Computed values

demicheleite-(Br) (BiSBr) (Pnma), -1.5% biaxial strain in the (100) plane
functional: PBE+D3(BJ)
remark: without LO-TO splitting
highest Γ-point phonon frequency: 288 cm-1
lab value: unstrained BiSBr (Pnma): highest zone-centre phonon = 286.7 cm⁻¹ (Raman spectroscopy)

cadmium chloride (CdCl2), atomically thin sheet
functional: DFT (PBE)
valence band maximum below the vacuum level: 8.0 eV